Computed values

## monoclinic SnPtS4 (P2/m, monoclinic)
PET-OMat-S+D3(BJ) (machine-learned potential) results
remark: without LO-TO splitting
highest zone-center phonon: 337 cm-1

## orthorhombic TaNbS5 (Amm2, orthorhombic)
PET-OMat-S (machine-learned potential) results
remark: without LO-TO splitting
highest zone-center phonon: 390 cm-1

## Li4NH (I41/a), -1% biaxial strain in the (100) plane
DFT (PBEsol) results
remark: without LO-TO splitting
highest zone-center phonon: 913 cm-1
experiment: unstrained Li4NH (I41/a): highest zone-centre phonon = 775 cm⁻¹ (powder, Raman spectroscopy)

## rhombohedral Li4TaRh3O8 (R-3m, rhombohedral)
PET-OMat-S (machine-learned potential) results
remark: without LO-TO splitting
highest zone-center phonon: 563 cm-1

## cubic perovskite lanthanum aluminate, -4.5% strain applied along the [111] axis
DFT-LDA results
remark: without LO-TO splitting
highest zone-center phonon: 748 cm-1

## InN (indium nitride)
DFT (PBEsol) results
remark: without LO-TO splitting
highest zone-center phonon: 565 cm-1
experiment: InN (F-43m): highest zone-centre phonon = 457 cm⁻¹ (film, Raman scattering)

## Lu2AgTl (Fm-3m), at 3 GPa
r2SCAN meta-GGA results
remark: doubtful: the pseudopotential, basis or grid may have caused an error; without LO-TO splitting
highest zone-center phonon: 106 cm-1

## monoclinic PdNiGeSi (Pm, monoclinic)
SevenNet-0 (machine-learned potential) results
remark: without LO-TO splitting
highest zone-center phonon: 341 cm-1